{"compound": "Ga2LaZr2(100) slab", "space_group": "I4/mmm", "system": "4.3 Å film", "method": "r2SCAN meta-GGA", "E_surf [J/m^2]": 1.47}
{"compound": "Al2GaPt4Y", "space_group": "R-3m", "system": "neutral vacancy on the gallium sublattice (V_{Ga}), 32-atom cell, from the pure elements", "method": "HSE06 hybrid DFT", "remark": "doubtful: it includes the strain energy of another functional's geometry", "formation enthalpy [eV]": 1.55}
{"compound": "Ta3W2N5", "space_group": "P-6m2", "system": "neutral Ta vacancy (site 1 of 2), 40-atom cell, from the pure elements", "method": "vdW-DF", "remark": "doubtful: it includes the strain energy of another functional's geometry", "formation enthalpy [eV]": 0.50}
{"compound": "GeN2Sr6(110) slab", "space_group": "C2/m", "system": "9.5 Å film", "method": "HSE12s", "remark": "doubtful: it includes the strain energy of another functional's geometry", "E_surf [J/m^2]": 0.40}
{"compound": "Br4MnPb", "space_group": "P2/m", "system": "isolated sheet, 2 layers", "method": "HLE16", "highest spin magnetic moment among all atomic sites [Bohr magnetons]": 4.652}
{"compound": "Hg2S3Zn(010) slab", "space_group": "Cmc21", "system": "10.5 Å film", "method": "HSE06 hybrid DFT", "electron affinity (EA) [eV]": 4.45}
{"compound": "CoNi3Pd3", "space_group": "Imm2", "method": "DFT (PBEsol)", "unit-cell parameter a [Å]": 2.627, "b [Å]": 3.548, "c-axis lattice parameter [Å]": 18.55, "mass density [g/cm³]": 10.65, "average nearest-neighbor distance [Å]": 2.487, "average distance from Pd to its 12 nearest neighbors [Å]": 2.636}
{"compound": "Heusler Co2MnSi", "space_group": "Fm-3m", "system": "silicon-site niobium (Nb_{Si}), 1 in 8", "method": "r2SCAN meta-GGA", "substitutional energy [eV]": 1.75}
{"compound": "Ca2GeS4", "space_group": "P21", "system": "sulfur-site arsenic (As_{S}) (site 3 of 4), 1 in 16", "method": "DFT (PBEsol)", "net magnetic moment of the simulation cell (spin only) [Bohr magnetons]": 1, "highest spin magnetic moment among all atomic sites [Bohr magnetons]": 0.353}
{"compound": "Ag2S4SiZn", "space_group": "Pmn21", "method": "PET-OMat-S+D3(BJ) (machine-learned potential)", "Debye temperature from elastic wave velocities [K]": 262.8}
{"compound": "Br2NbSe2", "space_group": "C2/m", "method": "rVV10", "volume per atom [Å3/atom]": 26.3, "measured": "volume 25.58 Å³/atom (293 K, diffraction)"}
{"compound": "ClO3SeSm", "space_group": "Pnma", "system": "samarium-site yttrium (Y_{Sm}), 1 in 4", "method": "HSEsol", "theoretical ε(lowest unoccupied) − ε(highest occupied) [eV]": 3.736, "net magnetic moment of the simulation cell (spin only) [Bohr magnetons]": 15, "highest spin magnetic moment among all atomic sites [Bohr magnetons]": 4.877}
{"compound": "chalcopyrite AgInS2", "space_group": "I-42d", "method": "RS-DDH", "theoretical largest energy gap near the Fermi level [eV]": 1.564, "theoretical ε(lowest unoccupied) − ε(highest occupied) [eV]": 1.564, "measured": "band gap 1.9 eV (chalcopyrite, direct, at unspecified low temperature, electroreflectance)"}
{"compound": "Co2Pd3Ni", "space_group": "P3m1", "system": "(11-20) surface, 5.3 Å film", "method": "EAM (force field)", "E_surf [J/m^2]": 1.83}
{"compound": "CoFe3Ni3Pt", "space_group": "Fmmm", "method": "MACE-MPA-0 (machine-learned potential)", "shear modulus (VRH average) [GPa]": 85.10, "Young's modulus (Voigt–Reuss–Hill average) [GPa]": 223.0, "polycrystalline Poisson's ratio ν (Hill average)": 0.310}
{"compound": "AuIn2Ni(11-20) slab", "space_group": "P-3m1", "system": "8.3 Å film", "method": "HSE06 hybrid DFT", "density of states N(E) averaged over approximately EF ± 0.2 eV [states/eV per atom]": 0.314}
{"compound": "ScV2", "space_group": "I4/mmm", "method": "DFT-LDA", "density of states N(E) averaged over approximately EF ± 0.2 eV [states/eV per atom]": 0.982, "mean magnitude of the group velocity on the Fermi surface [10⁵ m/s]": 2.696}
{"compound": "Al5Ni(10-10) slab", "space_group": "P-3m1", "system": "9.8 Å film", "method": "DFT-LDA", "density of states N(E) averaged over approximately EF ± 0.2 eV [states/eV per atom]": 0.457}
{"compound": "arsenic trioxide", "space_group": "P21", "system": "isolated sheet, 1 layer", "method": "rVV10", "VBM depth below vacuum [eV]": 6.24}
{"compound": "Zr5Ti4Ir4", "space_group": "I4/m", "system": "(110) surface, 14.9 Å film", "method": "HSE12", "electron work function [eV]": 3.43}
{"compound": "TaTe8Zr3", "space_group": "R-3m", "system": "isolated sheet, 2 layers", "method": "r2SCAN+D3(BJ)", "theoretical energy band gap [eV]": 0.00}
{"compound": "Al4GaIn3N8", "space_group": "Cm", "method": "r2SCAN meta-GGA", "average distance from Ga to its 4 nearest neighbors [Å]": 1.961, "average distance from In to its 4 nearest neighbors [Å]": 2.109}
{"compound": "AuSb3Sn4", "space_group": "Pmn21", "method": "HSE06 hybrid DFT", "remark": "doubtful: it includes the strain energy of another functional's geometry", "formation energy [eV atom⁻¹]": 0.02}
{"compound": "gold oxychloride", "space_group": "R-3", "system": "neutral chlorine antisite on the gold site (Cl_{Au}), 36-atom cell, from the pure elements", "method": "r2SCAN+rVV10", "remark": "doubtful: it includes the strain energy of another functional's geometry", "formation enthalpy [eV]": 2.29}